{"compound": "LuNbO4", "space_group": "P-4m2, No. 115", "method": "r2SCAN", "mean atomic volume [Å³ per atom]": 11.2}
{"compound": "Nb2TiVSi4", "space_group": "Pmm2, No. 25", "system": "+2.4% uniaxial strain along [100]", "method": "MACE-MPA-0 (machine-learned potential)", "remark": "doubtful: it relaxed to a cell whose proportions differ from the given one's by over 8%", "strain energy per atom [meV per atom]": 1.668, "axial stress under uniaxial loading (tensile positive) [GPa]": 1.538}
{"compound": "Au3In2Sb", "space_group": "C2/m, No. 12", "method": "PBE", "N(E) within ~0.2 eV of E_F [states/eV per atom]": 0.393}
{"compound": "NaPF4", "space_group": "Cmcm, No. 63", "method": "PBEsol", "mean atomic volume [Å³ per atom]": 15.5}
{"compound": "NbWCSi", "space_group": "Pmm2, No. 25", "method": "LDA", "mean atomic volume [Å³ per atom]": 13.2}
{"compound": "HgZnO2", "space_group": "Cmmm", "system": "+3.6% uniaxial strain along [100], other dimensions held", "method": "PBE", "nearest-neighbor distance averaged over all atoms [Å]": 2.083, "smallest first-neighbour distance of zinc [Å]": 2.008, "longest center-to-vertex distance in the Zn coordination polyhedron [Å]": 2.034}
{"compound": "Mg3SSe2", "space_group": "Imm2", "method": "PBE", "theoretical band gap [eV]": 2.76}
{"compound": "Sb2AlAs3", "space_group": "I-4m2, No. 119", "method": "LDA", "E_form [eV per atom]": 0.12}
{"compound": "Cd2VAsO7", "space_group": "C2/m", "system": "C2/m order with 100% unlike pairs", "method": "PBEsol+U", "hole conductivity effective mass (directional harmonic mean) [m_0]": 2.027}
{"compound": "Ni2P", "space_group": "P-62m, No. 189", "system": "-2.4% uniaxial strain along [0001]", "method": "PBE", "mean atomic volume [Å³ per atom]": 11.1, "expt.": "unstrained Ni2P (P-62m): volume 11.17 Å³/atom (diffraction)"}
{"compound": "MoWSSe3", "space_group": "P3m1, No. 156", "system": "-1.5% uniaxial strain along [0001]", "method": "LDA", "hole conductivity effective mass (directional harmonic mean) [m_0]": 0.848}
{"compound": "CdZnV2O7", "space_group": "C2, No. 5", "system": "+2.25% biaxial strain in the (001) plane", "method": "PET-OMat-S (machine-learned potential)", "mean atomic volume [Å³ per atom]": 14.0}